Simulation summary

Calculations on cubic O3SrTi (Pm-3m) (-0.8% biaxial strain in the (001) plane) with HSE06 yield a calculated band gap of 3.2 eV. When unstrained O3SrTi (cubic perovskite, Pm-3m) is measured, the band gap is 3.2 eV.

With LDA, we obtain for B5N6Sc (R32) a calculated band gap of 2.1 eV.

With HSE06@PBE, we obtain for GaIn3SSe3 (P3m1) (-1.5% biaxial strain in the (0001) plane) a calculated band gap of 1.5 eV.

Calculations on AlBa4FeNb2O12 (Amm2) (+4.5% uniaxial strain along [010]) with HSE06 yield a calculated band gap of 1.6 eV.

Calculations on a 2D form of GaInSe2 with PBEsol yield a calculated band gap of 1.6 eV.

Calculations on alpha-GaLiO2 with GW (G0W0@PBE) yield a calculated band gap of 6.1 eV. Experiment gives GaLiO2 (orthorhombic, Pna21) a band gap of 5.6 eV.

With GW (G0W0@PBE), we obtain for InGaAlAs3 (P3m1) a calculated band gap of 0.6 eV.

Calculations on AsLiO2 (P4mm) (on the lattice of LiSbO2) with HSE06@PBE yield a calculated band gap of 2.2 eV.

Calculations on C2SiTi (P6_3mc) (+1.5% uniaxial strain along [0001]) with PBE0 yield a calculated band gap of 2.7 eV.

With LDA, we obtain for wurtzite CSi (+0.5% biaxial strain in the (0001) plane) a calculated band gap of 2.2 eV. Measurements on unstrained CSi (2H, P63mc) find a band gap of 3.3 eV.

With r2SCAN+D3(BJ), we obtain for InN3Sc2 (P-3m1) (+1% biaxial strain in the (0001) plane) a calculated band gap of 1.5 eV.

With LDA, we obtain for Ag2GeIn2S6 (Cc) a calculated band gap of 0.6 eV. Experimentally, it has a band gap of 2.3 eV (monoclinic).

Calculations on NbO8Ti2V (Cmm2) (at 3 GPa) with PBEsol yield a calculated band gap of 0.0 eV.

With HSE06@PBE, we obtain for InGa3Se4 (P3m1) a calculated band gap of 1.3 eV.

Calculations on α-N4Si3 (+0.8% biaxial strain in the (0001) plane) with PBE0@PBE yield a calculated band gap of 6.7 eV. In experiments on unstrained N4Si3 (P31c), the optical gap is 5.6 eV (powder, diffuse reflectance edge).

With HSE06@PBE, we obtain for AlInN2 (I-42d) a calculated band gap of 2.4 eV. Experimentally, Al0.5In0.5N (alloy, wurtzite, P63mc) has an optical gap of 2.56 eV (film, sputtered on sapphire, degenerate n-type 10^20-10^21 cm-3, Burstein-Moss shifted).

With PBE, we obtain for MgO2Pt (R-3m) (+2% uniaxial strain along [11-20]) a calculated band gap of 0.0 eV.

With PBEsol, we obtain for a sheet of MgBr2 a calculated band gap of 4.8 eV.

With r2SCAN, we obtain for AlO3Sc (R32) (at 8 GPa) a calculated band gap of 5.2 eV.

Calculations on MgS6Sn5 (P4mm) with HSE06@PBE yield a calculated band gap of 0.6 eV.

With r2SCAN, we obtain for Pt2CdSe3 (P-3m1) a calculated band gap of 0.0 eV.

Calculations on AlTl3 (P-6m2) (at 1 GPa) with PBE yield a calculated band gap of 0.0 eV.

Calculations on NbTe4 (P4/mcc) with B3LYP yield a calculated band gap of 0.0 eV. Experimentally, NbTe4 (P4/mcc) has a band gap of 0 eV (metallic, no gap).

With PBEsol, we obtain for GaNaTe2 (I-42d) (on the lattice of AgGaTe2) a calculated band gap of 1.9 eV.

Calculations on BiGaO4 (P3_121) (-1.5% biaxial strain in the (0001) plane) with PW91 yield a calculated band gap of 1.0 eV.

With HSE06@PBE, we obtain for B1 ClCs a calculated band gap of 6.3 eV. Experimentally, ClCs (ClCs type, Pm-3m) has a band gap of 8.3 eV (mostly low-temperature values).

With rSCAN, we obtain for HgN2Ti2 (P4mm) a calculated band gap of 0.0 eV.

With HSE03, we obtain for LiTaO3 (R-3c) (at 4 GPa) a calculated band gap of 4.5 eV. As measured, LiTaO3 (R3c) at ambient pressure has a band gap of 4.5 eV (UV absorption edge).

Calculations on Al2InN4Y (C2/m) with PBE0 yield a calculated band gap of 3.8 eV.

With PBE, we obtain for LiZnAsO4 (I-4) a calculated band gap of 3.0 eV.

With LDA, we obtain for SnNbTe4 (P-6m2) a calculated band gap of 0.0 eV.

Calculations on PtCu3 (Pm-3m) with PBE yield a calculated band gap of 0.0 eV. As measured, it has a band gap of 0 eV (ordered L1_2, metallic, no gap).